compound	symmetry	case	functional	remark	result	experimental value
Sn₂AuPd₃	P-3m1	uniaxially strained by +2% along [1-100]	DFT-PBEsol	-	average volume per atom 17.1 Å³ per atom	-
In₄PAs₂Sb	Pmm2	-	PET-OMat-S (machine-learned potential)	-	enthalpy of formation -0.19 eV per atom	-
MnSe	Fm-3m	at 3 GPa	SevenNet-0 (machine-learned potential)	-	average volume per atom 19.2 Å³ per atom	MnSe (P63mc) at ambient pressure: volume 24.70 Å³/atom (diffraction)
InAuCl₄	C2/m	-	LDA (VWN)	doubtful	harmonic mean of the directional hole effective masses 3.390 mₑ	-
ZrScH₄	R-3m	-	DFT (LDA)	doubtful: it includes the strain energy of another functional's geometry	enthalpy of formation -0.83 eV per atom	-
V₃HfS₄O₄	Cmmm	-	DFT-PBE	-	mass density 5.089 g/cm^3; nearest-neighbor distance averaged over all atoms 2.104 Å; lattice constant a 6.618 Å; b 8.548 Å; c 6.040 Å; average distance from the V site to the atoms in its nearest-neighbour shell 1.972 Å	-
tetragonal WSi2	I4/mmm	-	MACE-MPA-0 (machine-learned potential)	-	average volume per atom 13.5 Å³ per atom	volume 13.48 Å³/atom (diffraction)
galena (PbS)	-	uniaxially strained by +1.5% along [110]	PET-OMAD-S (machine-learned potential)	-	energy difference ΔE with respect to the unstrained lattice 0.792 meV per atom; uniaxial stress (tension positive) 0.653 GPa	-
Ga₆AsN₅	P31m	(0001) in-plane biaxial strain of +1.2%	HSE06@PBE	-	calculated lowest direct band-gap energy E_dir 1.965 eV	-
VNb₂N₃	C2/m	(001) in-plane biaxial strain of +1%	PET-OMat-S (machine-learned potential)	-	energy difference ΔE with respect to the unstrained lattice 3.452 meV per atom; mean in-plane normal stress in the tension-positive convention 5.347 GPa	-
In2Ga2SSe3	P3m1	-	PBE+D3(BJ)	-	lowest ω_opt(Γ) (< 0 if imaginary) 19.95 cm⁻¹	-
PbCdCu₂	Fm-3m	-	PET-OMat-S (machine-learned potential)	-	lowest ω_opt(Γ) (< 0 if imaginary) 61.55 cm⁻¹	-
SrBaGe₂O₆	P4/mmm	-	MACE-MPA-0 (machine-learned potential)	-	average volume per atom 12.0 Å³ per atom	-
SnPdCuAg	R3m	under an applied pressure of 12 GPa	DFT-r2SCAN	-	lattice constant a 4.396 Å; c 21.60 Å; mass density 10.93 g/cm^3; nearest-neighbor distance averaged over all atoms 2.603 Å; shortest Ag–X distance (X in the first shell) 2.546 Å; largest Ag–ligand distance in the first coordination shell 3.297 Å	-
ordered PbS₀.₅Se₀.₅	P4/nmm	input structure in space group P4/nmm	DFT-PBEsol	doubtful: it includes the strain energy of another functional's geometry	enthalpy of formation -0.57 eV per atom	-
Ru8GeSi7	Cm	-	DFT-PBEsol	-	density of electronic states g(E) within roughly 0.4 eV on either side of the Fermi level 0.654 states/eV per atom	-
Ge₂Si₉C	P3m1	-	PET-MAD-S 1.6 (machine-learned potential)	-	enthalpy of formation 0.19 eV per atom	-
Zr₂SrBa₃O₈	Amm2	uniaxially strained by +3% along [001]	SevenNet-l3i5 (machine-learned potential)	-	average volume per atom 17.4 Å³ per atom	-
w-AlN	-	-	PBE+D3(BJ)	-	average volume per atom 10.3 Å³ per atom	volume 10.43 Å³/atom (diffraction)
MgGeO2	P4/nmm	-	DFT-r2SCAN	doubtful: it includes the strain energy of another functional's geometry	enthalpy of formation -1.70 eV per atom	-
alpha-Si₃N₄	P31c	-	DFT-PBE	-	calculated lowest direct band-gap energy E_dir 4.677 eV	optical gap 5.6 eV (powder, diffuse reflectance edge)
LuGa₃O₆	R3	-	MACE-MPA-0 (machine-learned potential)	-	elastic stiffness c44 64.76 GPa; VRH Poisson's ratio 0.326; longitudinal wave speed c_L in a polycrystal 6.021 km s⁻¹; isotropic aggregate V_S 3.057 km s⁻¹; Debye temperature derived from elastic moduli 461.0 K	-
TiCl₂	Fm-3m	-	r2SCAN+rVV10	-	calculated band-gap energy 1.85 eV	-
PbK₂O₃	Cmcm	-	MACE-MPA-0 (machine-learned potential)	-	average volume per atom 19.7 Å³ per atom	PbK2O3 (P63/mcm): volume 15.87 Å³/atom (diffraction)
Zn₂MgO₃	P-3m1	-	HSE06@PBE	-	calculated band-gap energy 3.75 eV	Zn2MgO3 (alloy, P63mc): band gap 3.99 eV (film, optical transmission)
Ti₄S₅TeSe₂	Cm	-	PET-OMat-S (machine-learned potential)	-	enthalpy of formation -1.15 eV per atom	-
NaNO2	Imm2	-	MACE-MPA-0+D3(BJ) (machine-learned potential)	without LO-TO splitting	ω_max(Γ) 1326 cm⁻¹	highest zone-centre phonon 1320 cm⁻¹ (ferroelectric, 298 K, A1 internal mode nu1, only TO modes listed)
ReVNb₂	P2/m	-	DFT-PBEsol	without LO-TO splitting	ω_max(Γ) 284 cm⁻¹	-
2H-MoTe2	P63/mmc	+2% biaxial strain in the (0001) plane	r2SCAN+rVV10	-	energy difference ΔE with respect to the unstrained lattice 9.211 meV per atom; mean in-plane normal stress in the tension-positive convention 2.898 GPa	-
HfWS₂Te₂	P-6m2	-	rev-vdW-DF2	-	density of electronic states g(E) within roughly 0.2 eV on either side of the Fermi level 0.538 states/eV per atom	-
Hf₅B₄N	R-3m	-	DFT-PBEsol	-	density of electronic states g(E) within roughly 0.2 eV on either side of the Fermi level 0.367 states/eV per atom	-
Mo₃TiS₈	P-6m2	-	rev-vdW-DF2	-	average volume per atom 18.3 Å³ per atom	-